Task: estimate the PBEsol result for InGaAlN3 (indium gallium aluminum nitride) (P2_1).
Answer: average volume per atom 12.2 Å3/atom

Task: estimate the r²SCAN result for PbSnSi2CGe3 (Pm).
Answer: average volume per atom 22.2 Å3/atom

Q: What does MACE-MPA-0+D3(BJ) (machine-learned potential) give for Cd3ZnO4 (cadmium zinc oxide) (C2/m)?
A: The average volume per atom is 12.4 Å3/atom.

Q: What does EAM (force field) give for intermetallic Au2Ag (Immm)?
A: The average volume per atom is 16.8 Å3/atom.

Task: estimate the MACE-MPA-0 (machine-learned potential) result for GaAl3O6 (gallium aluminum oxide) (Cm).
Answer: average volume per atom 9.9 Å3/atom

Q: What does SevenNet-0 (machine-learned potential) give for CoRhAl (P3m1)?
A: The average volume per atom is 13.5 Å3/atom.

Task: estimate the r²SCAN result for CdZnSe2 (cadmium zinc selenide) (P3m1).
Answer: average volume per atom 25.7 Å3/atom

Task: estimate the r²SCAN result for Cd4Zn2TeS5 (C2).
Answer: average volume per atom 24.7 Å3/atom

Task: estimate the PET-OMAD-S (machine-learned potential) result for Cd3Zn3TeS2Se3 (P31m).
Answer: average volume per atom 24.9 Å3/atom

Task: estimate the PBE result for Al4As3P (Pm-3m).
Answer: average volume per atom 18.1 Å3/atom

Q: What does PBEsol give for Sn2GeSi (P3m1)?
A: The average volume per atom is 27.5 Å3/atom.

Q: What does MACE-MPA-0+D3(BJ) (machine-learned potential) give for PNbO4 (Cmmm)?
A: The average volume per atom is 10.0 Å3/atom.

Task: estimate the MACE-MPA-0 (machine-learned potential) result for cobalt (Fd-3m).
Answer: average volume per atom 11.5 Å3/atom
When Co (Fm-3m) is measured, the volume is 11.13 Å³/atom (diffraction).

Task: estimate the LDA result for Cs2Ge2ICl2Br3 (P1).
Answer: average volume per atom 31.4 Å3/atom

Task: estimate the PET-MAD-S 1.6 (machine-learned potential) result for Ga2PAs (P3m1).
Answer: average volume per atom 21.5 Å3/atom

Q: What does PET-OMat-S (machine-learned potential) give for Pt2GeSi (Pmn2_1)?
A: The average volume per atom is 16.1 Å3/atom.

Task: estimate the PET-OMat-S (machine-learned potential) result for intermetallic Al2MnCu (P4/mmm).
Answer: average volume per atom 13.2 Å3/atom

Q: What does MACE-MPA-0 (machine-learned potential) give for LiNa3C2O6 (Cm)?
A: The average volume per atom is 12.4 Å3/atom.

Q: What does AM05 give for CsBSe3 (P2_1/c)?
A: The average volume per atom is 30.2 Å3/atom.
Measurements on it find a volume of 28.56 Å³/atom (diffraction).

Task: estimate the PET-OMAD-S (machine-learned potential) result for HgCdAsI (R3m).
Answer: average volume per atom 32.8 Å3/atom

Task: estimate the PET-OMat-S (machine-learned potential) result for intermetallic Fe2PdPtNi4 (Pmm2).
Answer: average volume per atom 12.3 Å3/atom

Q: What does LDA give for ZnSiSb2 (P3m1)?
A: The average volume per atom is 27.2 Å3/atom.

Q: What does PBEsol give for MnFePdNi5 (P4/mmm)?
A: The average volume per atom is 11.3 Å3/atom.

Q: What does PET-OMAD-S (machine-learned potential) give for tin antimonide (Pmna)?
A: The average volume per atom is 27.6 Å3/atom.
In the lab, SnSb (Fm-3m) shows a volume of 28.79 Å³/atom (diffraction).

Q: What does LDA give for CaMoS2Cl (I-4m2)?
A: The average volume per atom is 22.8 Å3/atom.

Q: What does PET-OMat-S (machine-learned potential) give for TiTa2Ru3 (P4/mmm)?
A: The average volume per atom is 15.5 Å3/atom.

Q: What does PET-OMat-S (machine-learned potential) give for anti-CdI2-type tantalum hemicarbide?
A: The average volume per atom is 13.9 Å3/atom.
When Ta2C (P-3m1) is measured, the volume is 13.77 Å³/atom (293 K, diffraction).

Q: What does rigid-ion Morse (force field) give for magnesium metasilicate (C2/m)?
A: The average volume per atom is 9.5 Å3/atom.
When MgSiO3 (Pbca) is measured, the volume is 10.41 Å³/atom (diffraction).

Task: estimate the PBE result for RbCsFCl (P4mm).
Answer: average volume per atom 35.6 Å3/atom

Task: estimate the PET-OMAD-S+D3(BJ) (machine-learned potential) result for AgInI4 (silver indium iodide) (P2/m).
Answer: average volume per atom 31.4 Å3/atom

Q: What does PET-MAD-S 1.6+D3(BJ) (machine-learned potential) give for HgCd2STe2 (Imm2)?
A: The average volume per atom is 31.3 Å3/atom.

Q: What does PBEsol give for AlGaNP (P3m1)?
A: The average volume per atom is 15.4 Å3/atom.